KScTe2 (No. 166) | WC | mean electron effective mass: 0.64 m_e
Ir2PdGa3 (P4/mmm), +3% shear strain between [100] and [001] | MACE-MPA-0 (machine-learned potential) | lowest optical phonon at the zone centre (negative if imaginary): 33.72 cm⁻¹
Ag3KSe4Sn (No. 215) | GAM | bulk modulus: 16 GPa
Al3As6Ga2In (No. 156) | HSE06 hybrid DFT | theoretical smallest direct gap: 1.364 eV
K2PdSe2 (No. 71) | B3PW91 | theoretical smallest direct gap: 2.692 eV
BaInLa2N (No. 123) | DFT (PBEsol) (remark: doubtful) | Drude plasma energy (along c): 2.863 eV | resistivity times mean free path, ρλ (in the basal plane): 19.99 10⁻¹⁶ Ω m²
N2ScV (No. 166), fixed ScTiN2 cell | r2SCAN meta-GGA (remark: without LO-TO splitting) | highest zone-center phonon frequency: 617 cm-1
lead scandium tantalum oxide (Pb2ScTaO6) (No. 123) | r2SCAN meta-GGA | formation energy: -2.58 eV/atom
GaInS2Te2Zn (No. 1) | r2SCAN meta-GGA | lowest optical phonon at the zone centre (negative if imaginary): 68.26 cm⁻¹ | mean electronic relative permittivity: 7.327 | long-wavelength refractive index (mean over directions): 2.707
SrGa2B2O7 (R32) | HSE06+BSE | binding energy of the lowest direct exciton: 1.374 eV | energy of the lowest bright exciton: 4.368 eV | refractive index at 589 nm with excitons: 1.686
BCa2Co2Si (No. 71), -2% (100) biaxial strain | DFT-LDA | density of states within about 0.2 eV of the Fermi level: 0.466 states/eV per atom | mean in-plane stress, positive in tension: -3.211 GPa
ordered Al2Hf0.5Ti0.5O5 (No. 38) | HSE06 hybrid DFT | hole mass (harmonic mean over directions): 0.991 m_e | shear modulus (Hill average): 92.02 GPa | Young's modulus (Hill average): 237.7 GPa | highest zone-centre vibration of the computed cell: 884.8 cm⁻¹ | Poisson's ratio (Hill average): 0.292 | longitudinal speed of sound in a polycrystal: 8.029 km/s
Li4MgP2 (No. 136) | PET-OMAD-S (machine-learned potential) (remark: without LO-TO splitting) | highest zone-center phonon frequency: 559 cm-1
CaCuAg (Imma) | r2SCAN meta-GGA | density of states within about 0.2 eV of the Fermi level: 0.547 states/eV per atom | Drude plasma energy (mean over directions): 4.925 eV | resistivity times mean free path, ρλ (mean over directions): 13.12 10⁻¹⁶ Ω m²
Be2N2Sr (No. 140) | DFT (PBEsol) | bulk modulus: 110 GPa
AgCoP (F-43m) | DFT (PBEsol) | theoretical band gap: 0.00 eV
Zr3O (R-3c) | DFT-LDA | density of states within about 0.4 eV of the Fermi level: 0.606 states/eV per atom
AgLiO4Rb2Th (No. 8) | PBEsol0+SOC | theoretical band gap: 4.36 eV
MgWPd6 (P4/mmm) | DFT (PBEsol) | density of states within about 0.2 eV of the Fermi level: 0.358 states/eV per atom | shear modulus (Hill average): 94.59 GPa | Young's modulus (Hill average): 243.6 GPa | elastic constant C11: 290.6 GPa | elastic constant C12: 147.3 GPa | elastic constant C13: 143.8 GPa
ordered Cs0.25K0.25Rb0.5MgAs (No. 107) | AM05 | formation energy: -0.62 eV/atom
ordered In0.8Al0.2P0.8Sb0.2 (No. 44), ε_[010] = +1.5%, uniaxial | PET-OMAD-S (machine-learned potential) | volume: 26.0 Å³/atom
barium fluosilicate (BaSiF6) (No. 225) | HSE06+BSE | binding energy of the lowest direct exciton: 2.041 eV | refractive index at 589 nm with excitons: 1.384
NiSn (P63/mmc) | SevenNet-l3i5 (machine-learned potential) | volume: 17.4 Å³/atom; vs experiment: volume = 18.18 Å³/atom (diffraction)
Cu3Ni3Sn2 (No. 69), +3% (100) biaxial strain | HISS+SOC (remark: doubtful: it relaxed to a cell whose proportions differ from the given one's by over 8%) | theoretical band gap: 0.00 eV
ordered Ti0.5Zr0.5S1.5Se0.5 (No. 6) | rVV10 | volume: 22.2 Å³/atom
ordered Mg0.5Zn0.5Se (No. 160), +3% (0001) biaxial strain | DFT (PBEsol) (remark: without LO-TO splitting) | highest zone-center phonon frequency: 281 cm-1
MgGa2S4 (P-42m) | DFT (PBEsol) | formation energy: -0.90 eV/atom
MgBeCd4Se2Te4 (C2) | r2SCAN meta-GGA | hole mass (harmonic mean over directions): 0.292 m_e | shear modulus (Hill average): 17.07 GPa | Young's modulus (Hill average): 45.55 GPa | highest zone-centre vibration of the computed cell: 406.8 cm⁻¹ | energy of mixing from BeCd2SeTe2 and MgCd2SeTe2 in the Imm2 structure: -9.937 meV/atom | Poisson's ratio (Hill average): 0.334
Rb2AsOF5 (I4mm), +0.5% biaxial strain in the (110) plane | DFT (PBEsol) | lowest optical phonon at the zone centre (negative if imaginary): 41.47 cm⁻¹ | mean electronic relative permittivity: 2.122 | long-wavelength refractive index (mean over directions): 1.457
CdMnSe2 (Pmm2) | DFT-LDA (remark: not the ground state) | largest spin moment on one atom: 4.544 μB
Ni5As (Cmmm) | DFT (PBEsol) | density of states within about 0.2 eV of the Fermi level: 1.347 states/eV per atom | spin polarisation near the Fermi level: -8.60 % | shear modulus (Hill average): 73.87 GPa | Young's modulus (Hill average): 199.1 GPa | largest spin moment on one atom: 0.053 μB | Poisson's ratio (Hill average): 0.347
AlMn2Si (No. 123) | PET-OMat-S (machine-learned potential) | elastic constant C44: 97.12 GPa | Poisson's ratio (Hill average): 0.299 | longitudinal speed of sound in a polycrystal: 6.828 km/s | transverse speed of sound in a polycrystal: 3.653 km/s | elastic Debye temperature: 532.1 K